[GGA-PBEsol] CrRh2Sn (I4/mmm): mean atomic volume = 15 Å3/atom
[PET-MAD-S 1.6+D3(BJ) (machine-learned potential)] Ga7As6Bi (I-4m2): mean atomic volume = 24 Å3/atom
[r²SCAN] GdCuO2 (R-3m): mean atomic volume = 16 Å3/atom
[r²SCAN] Hf3ZrO8 (Pm): mean atomic volume = 10 Å3/atom
[GGA-PBEsol] SrCaAu2Ga2 (P-3m1), uniaxially strained by +1.5% along [1-100]: mean atomic volume = 23 Å3/atom
[SevenNet-l3i5 (machine-learned potential)] Hf2SnO6 (P-31m): mean atomic volume = 12 Å3/atom
[r²SCAN] Au3Cu (Pm-3m), +1% biaxial strain in the (110) plane: mean atomic volume = 16 Å3/atom; vs experimental value: unstrained Au3Cu (Pm-3m): volume = 15.76 Å³/atom (diffraction)
[GGA-PBEsol] RbK2Nb3O9 (P3m1): mean atomic volume = 13 Å3/atom
[r2SCAN+SOC] V2Ni2PtPd (Pmm2): mean atomic volume = 13 Å3/atom
[GGA-PBEsol] LaPdGa2Si (Imm2): mean atomic volume = 18 Å3/atom
[HSE] ZrScInAl (I4/mmm): mean atomic volume = 21 Å3/atom
[SCAN] TiVMoRu (F-43m): mean atomic volume = 14 Å3/atom
[PET-OMat-S (machine-learned potential)] RbPbI3 (I4/mcm): mean atomic volume = 49 Å3/atom
[rev-vdW-DF2] PtPbSe (Pca21): mean atomic volume = 23 Å3/atom
[HSE] Zn3Al (C2/m): mean atomic volume = 16 Å3/atom
[GGA-PBEsol] MgIn2ZrN4 (I-42m): mean atomic volume = 15 Å3/atom